PET-OMat-S (machine-learned potential) gives HfZr2TiO8 in P2/m (+1% biaxial strain in the (001) plane) a volume of 12.5 Å3/atom.

DFT-PBE gives Al4CoNi2Pt in #139 a volume of 12.8 Å3/atom.

r2SCAN+rVV10 gives SnS (stannous sulfide) in #194 a volume of 24.4 Å3/atom. When SnS (Pnma) is measured, the volume is 24.31 Å³/atom (diffraction).

DFT-PBEsol gives Ge4Ni2PdPt in #6 (-0.75% uniaxial deformation along [010]) a volume of 14.6 Å3/atom.

PBE+D3(BJ) predicts that 3C-carborundum (-1% uniaxial deformation along [001]) has a volume of 10.3 Å3/atom. In the lab, unstrained SiC (F-43m) shows a volume of 10.35 Å³/atom (diffraction).

DFT (r2SCAN) predicts that Cd2SeTe in R3m has a volume of 32.0 Å3/atom.

SevenNet-0 (machine-learned potential) predicts that HfO2 (hafnium(IV) oxide) in #137 (biaxially strained by +3% in the (001) plane) has a volume of 11.8 Å3/atom. When unstrained HfO2 (P21/c) is measured, the volume is 11.53 Å³/atom (diffraction).

LAK predicts that LiO2Ti in #123 has a volume of 8.9 Å3/atom.